First-principles data

hybrid DFT (HSE06) predicts that calcite-type GaBO₃ (r2SCAN-optimized structure) has a calculated band gap of 6.25 eV.
BLYP gives ilmenite FeTiO3 (R-3) a calculated band gap of 0.00 eV.
DFT (LDA) gives hexagonal copper hydride CuH (#186) a calculated band gap of 0.57 eV.
PBE0 gives perovskite RbMnF₃ a calculated band gap of 6.24 eV.
When LuVO4 (I41/amd) is measured, the band gap is 3.76 eV (optical absorption). hybrid DFT (HSE06) predicts that zircon-type LuVO4 (I41/amd) (on the r2SCAN structure) has a calculated band gap of 4.47 eV.
In experiments on CuAlSe2 (I-42d), the band gap is 2.67 eV (chalcopyrite, 298 K). hybrid DFT (HSE06) gives chalcopyrite CuAlSe₂ a calculated band gap of 2.28 eV.
In the lab, TlGaSe2 (C2/c) shows a band gap of 1.93 eV. CAM-B3LYP predicts that monoclinic TlGaSe₂ (#15) (after r2SCAN+rVV10 structural relaxation) has a calculated band gap of 4.26 eV.
HSE06 with spin-orbit coupling predicts that orthorhombic BiPS₄ (#73) (after r2SCAN+rVV10 structural relaxation) has a calculated band gap of 1.87 eV.